Q: What does r2SCAN meta-GGA give for Fr2MoAgI6 (Fm-3m)?
A: The largest spin moment on one atom is 2.572 μB.

Q: What does r2SCAN meta-GGA give for K2TiRuF6 (#225) (remark: doubtful)?
A: The largest spin moment on one atom is 2.461 μB.

Task: estimate the DFT-LDA result for Mn2OSe (I-42d) (on the lattice of Cd2OSe).
Answer: largest spin moment on one atom 4.382 μB

Task: estimate the optB88-vdW result for CaRuO4 (#88) (+1% (001) biaxial strain, out-of-plane dimension fixed).
Answer: largest spin moment on one atom 0.965 μB

Task: estimate the HSE06 hybrid DFT result for NiP2O6 (#12).
Answer: largest spin moment on one atom 1.774 μB

Q: What does HSE06 hybrid DFT give for In3TiAl2Sb6 (#25)?
A: The largest spin moment on one atom is 1.017 μB.

Task: estimate the EV93 result for ScNiAs (#216) (constrained to the ScPdAs lattice).
Answer: largest spin moment on one atom 0.000 μB

Task: estimate the HISS result for CaMnCr4Se8 (#216) (-1% [111] uniaxial strain).
Answer: largest spin moment on one atom 4.602 μB, energy relative to the unstrained cell 0.554 meV/atom and uniaxial stress, positive in tension -0.763 GPa

Q: What does r²SCAN+rVV10 give for ZnVF6 (#149) (constrained to the ZnNbF6 lattice)?
A: The largest spin moment on one atom is 0.858 μB.

Q: What does r²SCAN+rVV10 give for ZnIrF6 (#148)?
A: The largest spin moment on one atom is 0.600 μB.

Task: estimate the HSE06 hybrid DFT result for TiV3O6 (#146).
Answer: largest spin moment on one atom 2.114 μB

Q: What does DFT-LDA give for TiAgF6 (#2) (+1.5% (001) biaxial strain, out-of-plane dimension fixed)?
A: The largest spin moment on one atom is 0.568 μB.

Task: estimate the r²SCAN+SOC result for KCoO2 (P4/nmm) (remark: not the ground state).
Answer: largest spin moment on one atom 2.945 μB and largest orbital moment on one atom, in size 0.075 μB

Q: What does HSE06 hybrid DFT give for MnSnN2 (I-42d) (on the lattice of ZnSnN2)?
A: The largest spin moment on one atom is 4.202 μB.

Task: estimate the PBEsol+SOC result for NiZnF4 (I-4).
Answer: largest spin moment on one atom 1.624 μB and largest orbital moment on one atom, in size 0.931 μB

Task: estimate the PBEsol+SOC result for Cs3CuF6 (#2).
Answer: largest spin moment on one atom 1.070 μB and largest orbital moment on one atom, in size 0.096 μB

Task: estimate the BLYP+U result for wolframite-type NiWO4 (+3% (100) biaxial strain) (remark: not the ground state).
Answer: largest spin moment on one atom 1.782 μB
As measured, unstrained NiWO4 (P2/c) has an ordered moment of 2.25 μB (single crystal, for Ni, single-crystal neutron diffraction).

Q: What does revPBE0 give for Mn3ZnS2Te2 (#6) (shear strain of +2.4% between the [001] and [010] directions)?
A: The largest spin moment on one atom is 4.512 μB.

Q: What does r2SCAN meta-GGA give for Rb2LiMoF6 (#225)?
A: The largest spin moment on one atom is 1.973 μB.

Task: estimate the r2SCAN meta-GGA result for MgVO3 (Cmcm) (-3% uniaxial strain along [001], other dimensions held).
Answer: largest spin moment on one atom 0.783 μB, energy relative to the unstrained cell 9.985 meV/atom and uniaxial stress, positive in tension -7.827 GPa

Task: estimate the TASK result for Mn2GeSe4 (#121).
Answer: largest spin moment on one atom 4.288 μB

Q: What does r²SCAN+D3(BJ)-ATM give for Rb4RuO4 (C2/m) (+3.38% shear strain between [100] and [010])?
A: The largest spin moment on one atom is 1.125 μB, the energy relative to the unstrained cell is 0.650 meV/atom and the shear stress is 0.291 GPa.

Q: What does r²SCAN+D3(BJ) give for NdHI2 (#194) (constrained to the LaHI2 lattice)?
A: The largest spin moment on one atom is 2.713 μB.

Q: What does PBEsol+U give for BaCo2F6 (#162) (under uniaxial strain of +2.4% in the [11-20] direction, other dimensions fixed)?
A: The largest spin moment on one atom is 2.778 μB.

Q: What does optB86b-vdW give for K2CrH5 (#123)?
A: The largest spin moment on one atom is 2.988 μB.

Task: estimate the rVV10 result for CuF3 (C2/m) (-2.4% biaxial strain in the (001) plane, other dimensions held).
Answer: largest spin moment on one atom 1.102 μB, energy relative to the unstrained cell 6.295 meV/atom and mean in-plane stress, positive in tension -3.494 GPa

Task: estimate the PBEsol+SOC result for CuCdHgAs2O8 (P1).
Answer: largest spin moment on one atom 0.588 μB and largest orbital moment on one atom, in size 0.086 μB

Task: estimate the AM05 result for NbCoSi (#216) (constrained to the VCoSi lattice).
Answer: largest spin moment on one atom 0.000 μB

Q: What does TPSSh give for KSc2FeO6 (#148) (constrained to the KLa2FeO6 lattice)?
A: The largest spin moment on one atom is 2.542 μB.

Task: estimate the PBEsol+SOC result for TaV2MoO6 (R3) (at 7.5 GPa) (remark: doubtful).
Answer: largest spin moment on one atom 1.921 μB and largest orbital moment on one atom, in size 0.035 μB

Q: What does mTASK give for Gd2Si2O7 (#12) (+1.5% (100) biaxial strain, out-of-plane dimension fixed)?
A: The largest spin moment on one atom is 6.775 μB.

Task: estimate the WC result for NaMnCl3 (R-3).
Answer: largest spin moment on one atom 4.373 μB